Simulation summary

Q: What does r2SCAN meta-GGA give for SrSnTeO6(11-20) (space group P312) (5.3 Å slab)?
A: The IP is 6.4 eV.

Q: What does DFT (PBEsol) give for FrLuS2(11-20) (space group P6_3/mmc) (7.9 Å slab)?
A: The IP is 4.1 eV.

Task: estimate the r2SCAN meta-GGA result for Ga2AlP3(0 1 0) (space group Cc) (5.8 Å slab).
Answer: IP 5.7 eV

Q: What does HSE06 hybrid DFT give for the (001) surface of NaCdAs (space group Pnma) (16.0 Å film)?
A: The IP is 3.4 eV.

Q: What does HSE06 hybrid DFT give for Pb3S2Se(1 0 0) (space group Immm) (8.4 Å slab)?
A: The IP is 4.9 eV.

Task: estimate the DFT-LDA result for a (11-20)-oriented film of Ba4CaTe5 (thickness ≈ 10 Å, indexed as {110} in the underlying cubic cell).
Answer: IP 4.0 eV

Task: estimate the HSE06 hybrid DFT result for Ca3TaN3(0 0 1) (space group Cmcm) (7.6 Å slab).
Answer: IP 3.3 eV

Q: What does HSE12s give for NiRhF6(10-10) (space group R-3) (4.3 Å slab) (remark: doubtful: this k-mesh is coarse for a metal)?
A: The IP is 8.6 eV.

Q: What does DFT (PBEsol) give for MgBi2O6(0 0 1) (space group P4_2/mnm) (9.8 Å slab)?
A: The IP is 6.8 eV.

Task: estimate the HISS result for MgLu2TiO6(11-20) (space group R-3) (8.1 Å slab).
Answer: IP 7.7 eV

In experiments on ZrSe2 (P-3m1), the ionisation energy is 6.12 eV (single crystal, (001) face, photoemission).
Q: What does DFT-LDA give for a sheet of ZrSe2 (space group R-3m) (2 layers)?
A: The IP is 5.8 eV.

Task: estimate the TM result for the (100) surface of CsMgBi (space group P4/nmm) (7.5 Å film).
Answer: IP 3.2 eV

Q: What does r2SCAN meta-GGA give for a (010)-oriented film of Cu2SiS3 (~11 Å thick, indexed on the ordered crystal's axes, outermost S replaced by Se)?
A: The IP is 4.5 eV.

Task: estimate the HSEsol result for rutile-type CaCl2(1 0 1) (13.9 Å slab).
Answer: IP 8.2 eV

Q: What does r2SCAN meta-GGA give for YWN3(1 0 0) (space group Ama2) (3.7 Å slab)?
A: The IP is 4.4 eV.

Task: estimate the HSE06+D3 result for a nanosheet of LaOAt (space group P4/nmm) (number of layers: 1).
Answer: IP 6.6 eV

Q: What does HSE06+D3 give for a nanosheet of CdI2 (space group P-3m1) (4 monolayers)?
A: The IP is 7.0 eV.

Q: What does HISS give for SrCuSF(1 0 0) (space group P4/nmm) (5.8 Å slab)?
A: The IP is 4.5 eV.

Q: What does DFT (PBEsol) give for Cd2P3I(0 1 0) (space group C2/c) (13.9 Å slab)?
A: The IP is 4.5 eV.

Q: What does HSE06 hybrid DFT give for the (001) surface of CsAu2F7 (space group C2/c) (6.3 Å film)?
A: The IP is 9.2 eV.

Task: estimate the HSE06 hybrid DFT result for cryolite-type Na3ScF6(0 0 1) (8.1 Å slab).
Answer: IP 9.1 eV

Task: estimate the r2SCAN+D3(BJ) result for a nanosheet of SbSeO (space group C2) (number of layers: 1).
Answer: IP 5.0 eV

Q: What does r2SCAN meta-GGA give for Ga5P4As(1 0 0) (space group I-4m2) (7.8 Å slab)?
A: The IP is 5.5 eV.

Task: estimate the HSE06 hybrid DFT result for Cs2NiH4(1 0 0) (space group I4/mmm) (9.1 Å slab).
Answer: IP 4.1 eV

Q: What does N12-SX give for the (11-20) surface of BaBi2O6 (space group P-31m) (5.6 Å film)?
A: The IP is 8.2 eV.

Q: What does r2SCAN meta-GGA give for MgSnFeF6(1 0 0) (space group C2) (5.3 Å slab)?
A: The IP is 4.4 eV.

Q: What does HLE16 give for Ag2Se(0 1 0) (space group Pnma) (4.8 Å slab)?
A: The IP is 6.9 eV.

Task: estimate the DFT (PBEsol) result for HfSe(1 0 0) (space group I4_1md) (10.6 Å slab).
Answer: IP 3.9 eV

Task: estimate the vdW-DF3-opt1 result for a (11-20)-oriented film of Rb4BeP2 (~9 Å thick, indexed on the ordered crystal's axes, outermost Be replaced by Sn).
Answer: IP 2.9 eV

Task: estimate the r2SCAN+D3(BJ) result for Fr5Br4I(1 0 0) (space group Immm) (5.2 Å slab).
Answer: IP 5.3 eV

Task: estimate the HSEsol result for the (001) surface of Cs2Hg3Ge2S8 (space group P-1) (8.5 Å film).
Answer: IP 6.4 eV

Q: What does HSE06 hybrid DFT give for the (11-20) surface of NaTbSe2 (space group R-3m) (8.2 Å film) (remark: doubtful: this k-mesh is coarse for a metal)?
A: The IP is 5.3 eV.